First-principles data

formula & space group & case & theory & remark & average volume per atom [Å^3/atom] & expt. \\
\hline
Ta2Nb9 & C2/m & +4.5% uniaxial strain along [001] & r2SCAN meta-GGA & - & 18.1 & - \\
Ga₃Co₄Mg & No. 123 & - & DFT (PBEsol) & - & 11.7 & - \\
Bi₂Ti₂MgHf & No. 107 & - & r2SCAN meta-GGA & - & 22.5 & - \\
PdNi7Ge4 & P-3m1 & - & DFT (PBEsol) & - & 11.8 & - \\
fcc gold & - & +0.75% biaxial strain parallel to (111) & PET-OMAD-S (machine-learned potential) & - & 17.0 & unstrained Au (Fm-3m): volume 16.88 Å³/atom (293 K, diffraction) \\
Mo₆WTa₂ & No. 12 & -2% strain applied along the [001] axis & r2SCAN meta-GGA & - & 16.0 & - \\
RhTi & No. 51 & - & r2SCAN+SOC & - & 14.7 & RhTi (P4/mmm): volume 14.60 Å³/atom (diffraction) \\
scheelite-type yttrium orthovanadate & - & -2.4% biaxial strain parallel to (100) & DFT (PBEsol) & - & 11.4 & unstrained YVO4 (I41/amd): volume 13.28 Å³/atom (diffraction) \\
Hf4ZrRh & P4/mmm & -0.5% uniaxial strain along [001] & PET-OMAD-S (machine-learned potential) & - & 20.0 & - \\
AuTlRb₂H₆ & No. 225 & - & PET-MAD-S 1.6 (machine-learned potential) & - & 15.0 & - \\
ferroelectric orthorhombic zirconia & - & -3% biaxial strain parallel to (010) & r2SCAN meta-GGA & - & 11.0 & unstrained ZrO2 (Pca21): volume 11.28 Å³/atom (diffraction) \\
C₄H₁₂Br₄CuN₂ & No. 15 & external pressure of 6 GPa & DFT-LDA & - & 9.3 & - \\
LaCuSbS & R-3m & - & DFT (PBEsol) & - & 24.3 & - \\
YSr₂SbO₆ & No. 14 & external pressure of 8 GPa & r2SCAN meta-GGA & - & 13.4 & - \\
AlBrI₂ & No. 2 & - & BEEF-vdW & - & 46.0 & - \\
AlIn₄N₃As₂ & No. 8 & -1% strain applied along the [010] axis & r2SCAN meta-GGA & - & 18.4 & - \\
C₈H₉NOS & No. 2 & external pressure of 1.5 GPa & MACE-MPA-0+D3(BJ) (machine-learned potential) & - & 10.0 & C8H9NOS (P-1) at ambient pressure: volume 10.35 Å³/atom (223 K, diffraction) \\
1T-PtS2 & P-3m1 & - & HSE06+D3 & - & 18.5 & volume 18.26 Å³/atom (diffraction) \\
In2AlP2As & P3m1 & - & PET-OMAD-S (machine-learned potential) & - & 24.5 & - \\
Ag13In3 & Amm2 & +1% uniaxial strain along [100] & BEEF-vdW & - & 19.5 & - \\
GaNb₄C₂ & No. 166 & -1% strain applied along the [112̄0] axis & DFT (PBEsol) & - & 14.0 & - \\
stannite copper cadmium germanium selenide & No. 121 & - & MACE-MPA-0 (machine-learned potential) & - & 24.0 & - \\
MgGdAsO & No. 129 & - & MACE-MPA-0 (machine-learned potential) & - & 18.9 & - \\
Ga₅CoU & No. 123 & +1.5% biaxial strain parallel to (001) & r2SCAN+rVV10+SOC & - & 16.9 & unstrained Ga5CoU (P4/mmm): volume 17.24 Å³/atom (diffraction) \\
C8H6N2S6 & P21/c & at 1.5 GPa & r2SCAN+D3(BJ)-ATM & - & 12.3 & C8H6N2S6 (P21/c) at ambient pressure: volume 13.60 Å³/atom (150 K, diffraction) \\
C₈H₄F₂O₂ & No. 15 & - & rVV10 & - & 11.5 & - \\
TaVNi6 & Pmm2 & +1.2% biaxial strain in the (010) plane & r2SCAN meta-GGA & - & 11.7 & - \\
POF & No. 4 & +1.2% strain applied along the [001] axis & DFT-LDA & - & 14.4 & - \\
Mo₂WTaSe₈ & No. 187 & +3% biaxial strain parallel to (0001) & GFN1-xTB (tight binding) & doubtful: it relaxed to a cell whose proportions differ from the given one's by over 8% & 20.4 & - \\
Pb₂Mg₂S₂TeSe & No. 6 & - & PET-OMat-S (machine-learned potential) & - & 32.2 & - \\
Hg₄SSe₂Te & No. 160 & +0.75% biaxial strain parallel to (101̄0) & N12 & - & 30.2 & - \\
SnZn₂SiO₆ & No. 146 & - & r2SCAN meta-GGA & - & 9.8 & - \\